Computed values

Li₂InGaSi₂Te₂Se₆ (space group P1, #1) / r2SCAN+rVV10 / ρ_calc 4.47 g/cm^3 / E_hull (compound itself excluded from the hull) 24 meV/atom / E_coh 3.55 eV atom⁻¹
Zr₃Nb₂Ga₃B(213̄0) surface (space group P6₃/mcm, #193) / DFT-r2SCAN / workfunction 4.48 eV
LaFeGe₂O₇ (space group P3₁21, #152) / r2SCAN+U / ρ_calc 4.93 g/cm^3
Na₃Li₄SrAg₂Mg₂Te₈ (space group C2/m, #12) / DFT-r2SCAN / volume per atom 28.1 Å³ per atom
ZrPtGe (space group Pnma), (112) surface / DFT-r2SCAN / surface energy σ 1.75 J/m^2
LiSn₂O₃(OH)₃ (space group Cm, #8) / r2SCAN+rVV10 / modulus of rigidity (G) 35 GPa / elastic modulus (E) 92 GPa
Pb₁₂Ti₁₁TcO₃₅F (space group Fmm2, #42) / HSEsol / ρ_calc 8.20 g/cm^3
half-Heusler ScNiSb(1 1 1) surface (space group F4̄3m, #216), nonmagnetic calculation / r2SCAN+rVV10 (remark: may be polar) / surface energy σ 1.96 J/m^2
Rb₄MgCl₆ (space group R3̄c, #167) / DFT-HSE06 / theoretical smallest direct gap 6.26 eV
Ti3AlC2 (space group P63/mmc) / DFT-r2SCAN / volume per atom 12.7 Å³ per atom
Cu3PSe4 (space group Pmn21) / DFT-r2SCAN / volume per atom 20.4 Å³ per atom [lab value: volume 20.45 Å³/atom (diffraction)]
inverse spinel NiFe₂O₄(1 0 3) surface (space group Imma, #74) / DFT-r2SCAN (remark: may be polar) / surface energy σ 1.60 J/m^2
Ni₃Ga₃Al(1 0 1) surface (space group I4₁/acd, #142) / DFT-r2SCAN (remark: on the Ni3Ga2Al2 side of (101), nearest to Ni) / dissociative adsorption barrier of gas-phase H₂ (r2SCAN) 0.08 eV
Y₂Si₂O₇ (space group C2, #5) / r2SCAN+rVV10 / bulk modulus B0 116 GPa [lab value: Y2Si2O7 (γ, P21/c): bulk modulus 112 GPa (ceramic)]
KZnBe3AsTe3 (space group P3m1) / DFT-r2SCAN / volume per atom 23.8 Å³ per atom
VMn₈Si₂B₉ (space group Cmcm, #63) / DFT-r2SCAN / surface energy of the most stable facet and termination 1.80 J/m^2 / work function ϕ of the energetically favoured termination of the easiest-to-form crystal face 4.92 eV / exposed Si fraction on the most stable surface (top view) 88 %
MgHfGe3O9 (space group R-3) / DD-r2SCANH with spin-orbit coupling / DD-r2SCANH minimum direct gap minus fundamental gap 0.18 eV
Na₃B₄C₂N₂ (space group Cm, #8) / a learned potential, on a structure that the potential relaxed and DFT didn't / volume after relaxation with a machine-learning interatomic potential instead of DFT 15.96 Å³ per atom / formation energy from a machine-learning potential on its own relaxed structure without DFT relaxation -0.438 eV atom⁻¹ / ΔE_MLIP vs. competing phases (MLIP-relaxed, not DFT-relaxed) 149 meV/atom
Ta7BS2 (space group I4/mmm) / r2SCAN+rVV10 / modulus of rigidity (G) 74 GPa / elastic modulus (E) 182 GPa
Sc₅ZrN₄(0 1 3) surface (space group F222, #22) / r2SCAN+rVV10 / surface energy σ 1.62 J/m^2
YVRu₂ (space group Fm3̄m, #225) / DFT-r2SCAN / maximum atomic magnetic moment μ_max 0.72 μ_B / magnetisation μ0M 0.00 T / absolute spin polarisation at the Fermi level 0.00 % / energy of the lowest non-ferromagnetic order relative to the ferromagnetic state -11 meV per magnetic atom
LaBiAl₂O₆ (space group Cmc2₁, #36) / DFT-r2SCAN / minimum energy spacing between the highest and second-highest valence bands near the band edge 0.16 eV / hole effective mass in the lightest direction 1.18 m0 / hole effective mass in the heaviest direction 19.02 m0 / energy separation between the highest and second-highest valence bands at the VBM k-point 0.25 eV
Al7O2 (space group P-3m1) / r2SCAN+rVV10 / modulus of rigidity (G) 57 GPa / elastic modulus (E) 147 GPa
Al₂W₃N₆ (space group P6₃22, #182) / DFT-HSE06 / theoretical band gap 1.16 eV